HSE06 hybrid DFT gives Ba₁₆PtW₇O₄₀ [Cm] a formation energy from the elements of -2.6 eV per atom.
r2SCAN+rVV10 predicts that NiAs-type rhodium monotelluride has a formation energy from the elements of -0.4 eV per atom.
G0W0 with the Bethe-Salpeter equation (from r2SCAN) gives rock-salt strontium oxide [Fm-3m] (remark: estimated for the indirect exciton, with the direct one at 5.27 eV) a computed optical gap E_opt from G_0W_0 plus the Bethe-Salpeter equation of 5.14 eV. Measurements on SrO (Fm-3m) find a band gap of 6.0 eV.
RPBE predicts that a (0001) slab of Bi₄SeS₂ [R-3m] has an adsorption energy of atomic hydrogen at the GGA-RPBE level of 0.84 eV, an E_ads of OH (RPBE) of 1.03 eV and a RPBE ΔΔE_ads (H − OH) of -0.19 eV.
r2SCAN meta-GGA predicts that ZrTiNbO6 [P21/c] has a volume of 11 Å^3/atom.
r2SCAN+rVV10 predicts that CdInO(OH)₂F [Cm] has a magnetization M of 0.0 μB/atom.
r2SCAN meta-GGA gives a (11-26) slab of calcite lutetium borate a surface formation energy of 1.1 J m-2.
r2SCAN meta-GGA predicts that NiPt₃ [P6₃/mmc] (remark: the magnetic order is undecided) has a maximum local magnetic moment of 1.18 Bohr magnetons, a μ_0M of 0.36 T, a magnitude of the spin polarisation P at the Fermi energy of 15 % and an E(lowest non-FM order) − E(FM) of 5 meV per magnetic atom.
DFT (PBEsol) predicts that Sc₂Ni₃Ga [P6₃/mmc] has a crystallographic density D_x of 6.69 g cm⁻³, an energy above the convex hull of competing phases of -18 meV/atom and a Fermi-level density of states of 0.70 per eV per atom.
r2SCAN meta-GGA gives AgAlF₆ [R-3] a formation energy from the elements of -2.5 eV per atom.
r2SCAN+rVV10 predicts that Hf12PdZn4Bi2 [Cmmm] has a formation energy from the elements of -0.2 eV per atom.
r2SCAN meta-GGA predicts that SrPdTe [P213] has a crystallographic density D_x of 6.37 g cm⁻³, an energy above the convex hull of competing phases of 181 meV/atom and an atomisation energy per atom of 3.90 eV per atom.
r2SCAN meta-GGA predicts that Y3O2 [P-3m1] has a crystallographic density D_x of 4.78 g cm⁻³, an energy above the convex hull of competing phases of 47 meV/atom, an atomisation energy per atom of 6.14 eV per atom and a Fermi-level density of states of 0.22 per eV per atom.
r2SCAN meta-GGA predicts that K₄SnF₃ [I-43m] has a formation energy from the elements of -2.2 eV per atom.
r2SCAN meta-GGA gives Zr₄N₅ [I4/m] a crystallographic density D_x of 6.15 g cm⁻³, an energy above the convex hull of competing phases of 56 meV/atom, an atomisation energy per atom of 6.98 eV per atom and a Fermi-level density of states of 0.19 per eV per atom.
r2SCAN meta-GGA predicts that SrLa8Zr7N16 [P1] has an energy above the convex hull of competing phases of 26 meV/atom.
r2SCAN+rVV10 gives a (112) slab of HfCoP [Pnma] (no spin) a surface formation energy of 2.5 J m-2.
an estimate of Ce³⁺'s light (PBEsol ΔSCF and a learned potential's force constants, scaled to measurement) predicts that Na₂Ba₃Sr₃Ca₂B₆N₁₂ [R-3m] has an estimated E_em (Ce³⁺, 5d→4f) of 1.92 eV.
r2SCAN+rVV10 predicts that Nb₃Ir₄Al₂Sb₃ [P-43m] has a crystallographic density D_x of 10.63 g cm⁻³, an energy above the convex hull of competing phases of 16 meV/atom and an atomisation energy per atom of 6.23 eV per atom.
r2SCAN+D4 gives Hf₂ON₂H₂ [R-3m] a bulk modulus K of 78 GPa.
r2SCAN meta-GGA predicts that dilute-limit Cu incorporation in Ta₂WSi [P4₂/nbc] has a solution energy of Cu of 1.11 eV, a copper solution energy E_sol at saturation of 1.11 eV, a Cu-induced volume change per dopant atom of -0.2 Å3 and a solution enthalpy difference (at saturation minus from the element) of 0.00 eV.
r2SCAN meta-GGA gives Sc₂Zr₂GeS₈ [C2/m] a formation energy from the elements of -1.7 eV per atom.
DFT (PBEsol) gives NaRh5In4 [C2/m] a bulk modulus K of 151 GPa.
r2SCAN meta-GGA predicts that WRe₅Ga₆Si₆ [Pmm2] has a rigidity modulus of 165 GPa and a Young's modulus E of 395 GPa.